Volume, by material and method

C9H7ClN2O2 (P-1)
- calculated, r2SCAN+rVV10: 10.57 Å³/atom
- measured: 11.33 Å³/atom (295 K, diffraction)

BaCo2(PO4)2 (P-3)
- calculated, r2SCAN+U: 15.41 Å³/atom
- calculated, r2SCAN: 15.31 Å³/atom
- measured: 15.01 Å³/atom (diffraction)

LiNbO3 (R-3c)
- calculated, MACE-MPA-0 (machine-learned potential): 10.19 Å³/atom
- calculated, PBEsol: 9.432 Å³/atom
- calculated, LDA: 8.953 Å³/atom
- measured: 10.29 Å³/atom (diffraction)

C3H8MnN2O6 (Pna21)
- calculated, r2SCAN+U+rVV10: 9.94 Å³/atom
- measured: 10.21 Å³/atom (110 K, diffraction)
- measured: 10.32 Å³/atom (290 K, diffraction)
- measured: 10.25 Å³/atom (200 K, diffraction)

C12H14N2O2S2 (P-1)
- calculated, r2SCAN+rVV10: 9.67 Å³/atom
- measured: 10.42 Å³/atom (120 K, diffraction)

Heusler TbAg2In
- calculated, r2SCAN: 20.99 Å³/atom
- calculated, PBE: 21.6 Å³/atom
- measured: 20.84 Å³/atom (diffraction)
- measured: 20.50 Å³/atom (diffraction)

C10H7Br2NO2 (P-1)
- calculated, r2SCAN+rVV10: 11.5 Å³/atom
- measured: 11.87 Å³/atom (120 K, diffraction)

CaGaSnH (P3m1)
- calculated, LDA: 18.78 Å³/atom
- calculated, PBE: 20.72 Å³/atom
- calculated, PBEsol: 19.59 Å³/atom
- measured: 20.68 Å³/atom (diffraction)

KHg(SCN)3 (P21/m)
- calculated, r2SCAN: 20.98 Å³/atom
- measured: 20.79 Å³/atom (293 K, diffraction)

Cu5Si2S7 (Cc)
- calculated, r2SCAN: 17.45 Å³/atom
- measured: 17.54 Å³/atom (diffraction)

C2H12Cl4N6Zn (P-1)
- calculated, r2SCAN+rVV10: 11.62 Å³/atom
- measured: 12.65 Å³/atom (295 K, diffraction)

β-RbCuC2
- calculated, r2SCAN: 24.87 Å³/atom
- calculated, LDA: 22.98 Å³/atom
- calculated, PBEsol: 24.39 Å³/atom
- measured: 24.47 Å³/atom (diffraction)